With r2SCAN+U, we obtain for La2CuO4 [P21/c] a largest atom-resolved magnetic moment of 0.62 μ_B, a saturation magnetization of 0.00 T and a magnetic energy difference ΔE = E_other − EFM (lowest-energy other order) of -0.5 meV per magnetic atom. When La2CuO4 (Cmce) is measured, the ordered moment is 0.5 μB (for Cu, approximate value).

With r2SCAN+rVV10, we obtain for GaSnTaS5 [P3m1] (remark: the magnetic order is undecided) a largest atom-resolved magnetic moment of 0.34 μ_B, a saturation magnetization of 0.05 T, a Fermi-level spin polarization magnitude of 79 % and a magnetic energy difference ΔE = E_other − EFM (lowest-energy other order) of 0.0 meV per magnetic atom.

Calculations on tetragonal LiMn₂Sn [I4/mmm] with r²SCAN yield a largest atom-resolved magnetic moment of 4.04 μ_B, a saturation magnetization of 0.00 T, a Fermi-level spin polarization magnitude of 0.00 % and a magnetic energy difference ΔE = E_other − EFM (lowest-energy other order) of -56.9 meV per magnetic atom.

With r²SCAN, we obtain for tetragonal YCo₄Si₂ [P4₂/mnm] (remark: the magnetic order is undecided) a largest atom-resolved magnetic moment of 1.54 μ_B, a saturation magnetization of 0.69 T, a Fermi-level spin polarization magnitude of 31 % and a magnetic energy difference ΔE = E_other − EFM (lowest-energy other order) of 2 meV per magnetic atom.

Calculations on TiNb3VTe4 [Cm] with r²SCAN yield a largest atom-resolved magnetic moment of 1.92 μ_B, a saturation magnetization of 0.00 T, a Fermi-level spin polarization magnitude of 0.00 % and a magnetic energy difference ΔE = E_other − EFM (lowest-energy other order) of -5 meV per magnetic atom.

Calculations on monoclinic FeNbO₂F₄ [P2₁] with r2SCAN+U+rVV10 yield a largest atom-resolved magnetic moment of 4.05 μ_B, a saturation magnetization of 0.00 T and a magnetic energy difference ΔE = E_other − EFM (lowest-energy other order) of -56 meV per magnetic atom.

With r²SCAN, we obtain for monoclinic Fe₂Co₂B [Pm] (remark: the magnetic order is undecided) a largest atom-resolved magnetic moment of 3.10 μ_B, a saturation magnetization of 1.86 T, a Fermi-level spin polarization magnitude of 16 % and a magnetic energy difference ΔE = E_other − EFM (lowest-energy other order) of 0.0 meV per magnetic atom. Measurements on Fe2Co2B (amorphous) find a saturation magnetisation of 1.499 T.

Calculations on SbB2CO6 [P1] with r2SCAN+rVV10 yield a largest atom-resolved magnetic moment of 0.38 μ_B, a saturation magnetization of 0.00 T, a Fermi-level spin polarization magnitude of 0.00 % and a magnetic energy difference ΔE = E_other − EFM (lowest-energy other order) of -33 meV per magnetic atom.

Calculations on columbite-type NiV₂O₆ [Pbcn] with r2SCAN+U (remark: the magnetic order is undecided) yield a largest atom-resolved magnetic moment of 1.67 μ_B, a saturation magnetization of 0.26 T and a magnetic energy difference ΔE = E_other − EFM (lowest-energy other order) of 0.0 meV per magnetic atom.

Calculations on cubic Cu₃B₇O₁₃Br boracite with r²SCAN yield a largest atom-resolved magnetic moment of 0.74 μ_B, a saturation magnetization of 0.00 T and a magnetic energy difference ΔE = E_other − EFM (lowest-energy other order) of -8 meV per magnetic atom.

With r²SCAN, we obtain for orthorhombic LuFeSi₂ [Cmcm] a largest atom-resolved magnetic moment of 2.55 μ_B, a saturation magnetization of 0.00 T, a Fermi-level spin polarization magnitude of 0.00 % and a magnetic energy difference ΔE = E_other − EFM (lowest-energy other order) of -10 meV per magnetic atom.

With r²SCAN, we obtain for monoclinic Co₂O₃ [C2/m] a largest atom-resolved magnetic moment of 2.54 μ_B, a saturation magnetization of 0.00 T and a magnetic energy difference ΔE = E_other − EFM (lowest-energy other order) of -200 meV per magnetic atom.

With r²SCAN, we obtain for Cr7Ge [C2/m] a largest atom-resolved magnetic moment of 2.71 μ_B, a saturation magnetization of 0.00 T and a Fermi-level spin polarization magnitude of 0.00 %.

With r2SCAN+U, we obtain for YCoB2O6 [P-1] a largest atom-resolved magnetic moment of 2.96 μ_B, a saturation magnetization of 0.00 T and a magnetic energy difference ΔE = E_other − EFM (lowest-energy other order) of -19 meV per magnetic atom.

Calculations on hexagonal MnFe₆ [P6̄m2] with r²SCAN yield a largest atom-resolved magnetic moment of 3.56 μ_B, a saturation magnetization of 2.57 T, a Fermi-level spin polarization magnitude of 25 % and a magnetic energy difference ΔE = E_other − EFM (lowest-energy other order) of 24 meV per magnetic atom.

Calculations on Mn2GaSi [P21] with r²SCAN yield a largest atom-resolved magnetic moment of 2.95 μ_B, a saturation magnetization of 0.00 T, a Fermi-level spin polarization magnitude of 0.00 % and a magnetic energy difference ΔE = E_other − EFM (lowest-energy other order) of -6 meV per magnetic atom.

Calculations on trigonal NbVS₃ [P321] with r2SCAN+rVV10 yield a largest atom-resolved magnetic moment of 1.77 μ_B, a saturation magnetization of 0.00 T and a magnetic energy difference ΔE = E_other − EFM (lowest-energy other order) of -24 meV per magnetic atom.

Calculations on orthorhombic Cu₂P₂O₇ [Cmcm] with r2SCAN+rVV10 yield a largest atom-resolved magnetic moment of 0.72 μ_B, a saturation magnetization of 0.00 T and a magnetic energy difference ΔE = E_other − EFM (lowest-energy other order) of -9 meV per magnetic atom.

Calculations on Mn5PtAs2 [P21/m] with r2SCAN+rVV10 yield a largest atom-resolved magnetic moment of 3.87 μ_B, a saturation magnetization of 0.00 T, a Fermi-level spin polarization magnitude of 0.00 % and a magnetic energy difference ΔE = E_other − EFM (lowest-energy other order) of -84 meV per magnetic atom.

Calculations on Y2MnRh4B4 [Fmmm] with r²SCAN yield a largest atom-resolved magnetic moment of 2.14 μ_B, a saturation magnetization of 0.00 T, a Fermi-level spin polarization magnitude of 0.00 % and a magnetic energy difference ΔE = E_other − EFM (lowest-energy other order) of -42 meV per magnetic atom.

Calculations on tetragonal Mn₂ZrO₆ [P4₂/mnm] with r²SCAN yield a largest atom-resolved magnetic moment of 2.43 μ_B, a saturation magnetization of 0.00 T and a magnetic energy difference ΔE = E_other − EFM (lowest-energy other order) of -56 meV per magnetic atom.

With r2SCAN+U, we obtain for hexagonal LiFe₃Pt₂O₉ [P6₃/mcm] a largest atom-resolved magnetic moment of 3.78 μ_B, a saturation magnetization of 0.36 T and a magnetic energy difference ΔE = E_other − EFM (lowest-energy other order) of -252 meV per magnetic atom.

Calculations on monoclinic TaSe [P2₁/m] with r2SCAN+rVV10 (remark: the magnetic order is undecided) yield a largest atom-resolved magnetic moment of 0.32 μ_B, a saturation magnetization of 0.02 T, a Fermi-level spin polarization magnitude of 16 % and a magnetic energy difference ΔE = E_other − EFM (lowest-energy other order) of 0.0 meV per magnetic atom.

With r2SCAN+rVV10, we obtain for rhombohedral RuWO₆ [R3̄] a largest atom-resolved magnetic moment of 0.70 μ_B, a saturation magnetization of 0.00 T, a Fermi-level spin polarization magnitude of 0.00 % and a magnetic energy difference ΔE = E_other − EFM (lowest-energy other order) of -22 meV per magnetic atom.

Calculations on monoclinic Ta₃Fe₂Si [Pc] with r²SCAN yield a largest atom-resolved magnetic moment of 2.42 μ_B, a saturation magnetization of 0.00 T, a Fermi-level spin polarization magnitude of 0.00 % and a magnetic energy difference ΔE = E_other − EFM (lowest-energy other order) of -26 meV per magnetic atom.

With r²SCAN, we obtain for trigonal Mg₂Fe₂O₅ [P3̄m1] a largest atom-resolved magnetic moment of 3.50 μ_B, a saturation magnetization of 0.00 T and a magnetic energy difference ΔE = E_other − EFM (lowest-energy other order) of -297 meV per magnetic atom.

Calculations on triclinic Ti₂VMoTe₅ [P1̄] with r2SCAN+rVV10 yield a largest atom-resolved magnetic moment of 2.21 μ_B, a saturation magnetization of 0.03 T, a Fermi-level spin polarization magnitude of 57 % and a magnetic energy difference ΔE = E_other − EFM (lowest-energy other order) of -18 meV per magnetic atom.

Calculations on Na9Ni7Al12O36 [Amm2] with r²SCAN (remark: the magnetic order is undecided) yield a largest atom-resolved magnetic moment of 1.99 μ_B, a saturation magnetization of 0.05 T and a magnetic energy difference ΔE = E_other − EFM (lowest-energy other order) of 0.0 meV per magnetic atom.

Calculations on monoclinic La₂Mo₂Te₅ [P2₁/m] with r2SCAN+rVV10 (remark: the magnetic order is undecided) yield a largest atom-resolved magnetic moment of 0.33 μ_B, a saturation magnetization of 0.00 T, a Fermi-level spin polarization magnitude of 0.00 % and a magnetic energy difference ΔE = E_other − EFM (lowest-energy other order) of 0.0 meV per magnetic atom.

With r2SCANh, we obtain for monoclinic FeVO₄ [Cc] a largest atom-resolved magnetic moment of 3.86 μ_B, a saturation magnetization of 0.00 T and a magnetic energy difference ΔE = E_other − EFM (lowest-energy other order) of -126 meV per magnetic atom. Experimentally, FeVO4 (P-1) has an ordered moment of 4.51 μB (for Fe, the largest of three sites, along the ellipse's major axis, at 2 K, by neutron diffraction).

With r2SCAN+rVV10, we obtain for hexagonal V₂AsSe [P6̄m2] a largest atom-resolved magnetic moment of 1.94 μ_B, a saturation magnetization of 0.00 T and a magnetic energy difference ΔE = E_other − EFM (lowest-energy other order) of -143 meV per magnetic atom.

Calculations on tetragonal LiFeSe₂ [P4̄2m] with r2SCAN+rVV10 yield a largest atom-resolved magnetic moment of 3.34 μ_B and a saturation magnetization of 0.00 T.